- B2NP in R3m: PET-OMat-S (machine-learned potential) ΔHf -0.31 eV atom⁻¹
- CdZn5S4Se2 in Cm: Stillinger-Weber (force field) isotropic shear modulus μ (Hill approximation) 33.44 GPa, polycrystalline Young's modulus (Hill) 87.84 GPa, maximum zone-centre vibrational frequency of the computational cell 451.9 cm⁻¹
- PbCdSe2 in Pmn21, (100) facet, 4.0 Å thin film: PET-OMat-S (machine-learned potential) surface energy γ 0.16 J m⁻²
- 2H-MoS2 in P63/mmc, neutral Mo vacancy, under +1% of biaxial strain in the (0001) plane, 24-atom cell, Mo-rich: DFT (LDA) (remark: doubtful: it includes the strain energy of another functional's geometry) ΔEf 7.07 eV
- ditantalum pentoxide (Ta2O5) in Cmmm: DFT-r2SCAN volume 13.8 Å3/atom [experiment: Ta2O5 (Pmmm): volume = 12.73 Å³/atom (diffraction)]
- ordered Sn0.1Si0.4Ge0.5 in Cm, neutral missing Ge atom (site 4 of 5), 30-atom supercell: DFT-PBE electronic DOS in a window of about ±0.4 eV centered on the Fermi energy 0.197 states/eV per atom
- theta-TaN in P-6m2: DFT-PBE volume 10.9 Å3/atom [experiment: volume = 10.78 Å³/atom (diffraction)]
- Mo2S2SeTe in P3m1, neutral Se-on-Mo antisite defect (next to 3 S and 3 Te), 24-atom supercell, referenced to the pure elements: DFT (LDA) (remark: doubtful: it includes the strain energy of another functional's geometry) ΔEf 4.14 eV
- Hf2Pd in I4/mmm: DFT-PBE (remark: doubtful: it includes the strain energy of another functional's geometry) ΔHf -0.51 eV atom⁻¹
- antifluorite dirubidium selenide, (110) facet, 5.7 Å thin film: PBE0@PBE calculated bandgap energy 3.08 eV
- CrZn3As2Cl2 in Cmm2, neutral As-on-Zn antisite defect (site 1 of 2), 32-atom supercell: DFT-PBEsol average outward displacement of the defect's nearest neighbors 0.351 Å, maximum host-atom displacement Δr_max 0.718 Å
- In3GaSe2S2 in P3m1, neutral Se vacancy (site 2 of 2), under +1.5% of biaxial strain in the (0001) plane, 32-atom cell, from the pure elements: MACE-MPA-0 (machine-learned potential) (remark: doubtful: it includes the strain energy of another functional's geometry) ΔEf 1.79 eV